{"formula": "cubic ScZr₃N", "sg": "#221", "xc": "r²SCAN", "net magnetization [Bohr magnetons per atom]": 0.0}
{"formula": "orthorhombic LaErO₃", "sg": "#62", "xc": "HSE06", "V/N [Å³/atom]": 15, "experiment": "volume = 15.00 Å³/atom (diffraction)"}
{"formula": "orthorhombic LaMn₆Ge₆", "sg": "#65", "xc": "r²SCAN", "largest site-resolved magnetic moment [Bohr magnetons]": 3.54, "magnetization [T]": 0.00, "magnitude of the spin polarisation P at the Fermi energy [%]": 0.00, "magnetic energy difference ΔE = E_other − E_FM (lowest-energy other order) [meV per magnetic atom]": -20}
{"formula": "monoclinic ReN₂", "sg": "#14", "xc": "r²SCAN", "bulk modulus K [GPa]": 410}
{"formula": "Ruddlesden-Popper Ba₃Zr₂S₇", "sg": "#139", "xc": "r²SCAN+rVV10", "crystallographic density D_x [g/cm^3]": 4.26, "E_hull (compound itself excluded from the hull) [meV per atom]": 7, "E_coh [eV/atom]": 5.55}
{"formula": "Cd2Ge2As3N", "sg": "C2", "xc": "r²SCAN", "V/N [Å³/atom]": 22}
{"formula": "cubic Rb₂KAsBr₆", "sg": "#225", "xc": "r²SCAN", "crystallographic density D_x [g/cm^3]": 3.40, "E_hull (compound itself excluded from the hull) [meV per atom]": 65, "E_coh [eV/atom]": 2.68}
{"formula": "ScHf2N3", "sg": "P-3m1", "xc": "r²SCAN", "ΔE_f [eV/atom]": -2.1}
{"formula": "Bi2VO5", "sg": "Ama2", "xc": "r²SCAN+U", "crystallographic density D_x [g/cm^3]": 8.13, "E_hull (compound itself excluded from the hull) [meV per atom]": 112}
{"formula": "L10 MnIr", "sg": "P4/mmm", "xc": "r²SCAN", "V/N [Å³/atom]": 14, "experiment": "volume = 13.53 Å³/atom (diffraction)"}
{"formula": "Bi2S6O21", "sg": "P-1", "xc": "r²SCAN", "bulk modulus K [GPa]": 32}
{"formula": "trigonal Ti₃NbAl₂", "sg": "#164", "case": "(0001)-oriented surface", "xc": "r²SCAN", "work function [eV]": 3.5}
{"formula": "tetragonal Sr₂CuO₄", "sg": "#139", "case": "double counting: fixed, bands: r2scan, kelvin: 600", "xc": "r²SCAN+DMFT at 600 K with a fixed double counting", "smaller of the magnetic-ion shares of the valence and conduction band edge states in DMFT, taken as 0 when no gap exists or a wide band sets it [%]": 0.00}
{"formula": "AgCu2SbTe4", "sg": "I-42m", "xc": "r²SCAN+rVV10", "crystallographic density D_x [g/cm^3]": 6.19, "E_hull (compound itself excluded from the hull) [meV per atom]": 40, "E_coh [eV/atom]": 3.06, "density of states at the Fermi level [per eV per atom]": 0.13}
{"formula": "monoclinic Ba₃SrMg₂Si₄O₁₄", "sg": "#8", "xc": "r²SCAN", "bulk modulus K [GPa]": 91}
{"formula": "orthorhombic AgGaO₂", "sg": "#33", "xc": "HSE06", "calculated band gap [eV]": 1.9, "experiment": "band gap = 2.18 eV (β, cristobalite structure)"}
{"formula": "tetragonal Li₂MgSnSe₄", "sg": "#82", "xc": "r²SCAN", "ΔE_f [eV/atom]": -1.1}
{"formula": "AgHg2AlSe4", "sg": "I-42m", "xc": "r²SCAN+rVV10", "V/N [Å³/atom]": 27}
{"formula": "rhombohedral Na₃Nd₅Se₈", "sg": "#166", "xc": "r²SCAN", "V/N [Å³/atom]": 27}
{"formula": "orthorhombic Mn₂CoGe", "sg": "#44", "case": "(010)-oriented surface", "xc": "r²SCAN", "work function [eV]": 4.5}
{"formula": "orthorhombic Ca₃Zr₂O₇", "sg": "#63", "xc": "r²SCAN", "crystallographic density D_x [g/cm^3]": 4.20, "E_hull (compound itself excluded from the hull) [meV per atom]": 61, "E_coh [eV/atom]": 6.60}
{"formula": "orthorhombic Ta₆Si₅", "sg": "#72", "xc": "r²SCAN", "ΔE_f [eV/atom]": -0.5}
{"formula": "HfNb2C3", "sg": "P-3m1", "xc": "r²SCAN", "shear modulus μ [GPa]": 212, "modulus of elasticity in tension [GPa]": 511}
{"formula": "Ba2OTe", "sg": "P4/nmm", "xc": "HSE06", "calculated minimum direct energy gap [eV]": 2.65, "experiment": "band gap = 2.93 eV (single crystal, optical absorption edge)"}
{"formula": "tetragonal PbZrO₄", "sg": "#88", "xc": "r²SCAN", "V/N [Å³/atom]": 12}
{"formula": "tetragonal Mn₃Fe₃Ga₂", "sg": "#115", "case": "(001)-oriented surface", "xc": "r²SCAN", "surface energy γ [J/m²]": 1.8}
{"formula": "InAsO3", "sg": "Pnma", "xc": "r²SCAN", "bulk modulus K [GPa]": 124}
{"formula": "tetragonal CaFe₂As₂", "sg": "#139", "case": "(001)-oriented surface", "xc": "r²SCAN", "work function [eV]": 1.8, "experiment": "work function = 2.7 eV (122-type iron arsenide, (001) face, photoemission spectroscopy)"}
{"formula": "monoclinic TlAsO₂", "sg": "#9", "xc": "r²SCAN", "net magnetization [Bohr magnetons per atom]": 0.0}
{"formula": "TlBi2F7", "sg": "P21/c", "xc": "r²SCAN", "crystallographic density D_x [g/cm^3]": 7.54, "E_hull (compound itself excluded from the hull) [meV per atom]": 35, "E_coh [eV/atom]": 3.73}
{"formula": "trigonal SnSiTe₃", "sg": "#162", "case": "(10-13)-oriented surface", "xc": "r²SCAN", "work function [eV]": 5.1}
{"formula": "monoclinic C₄S₂F₁₂", "sg": "#14", "xc": "r²SCAN+D4", "crystal lattice energy [kJ mol⁻¹]": 77.9}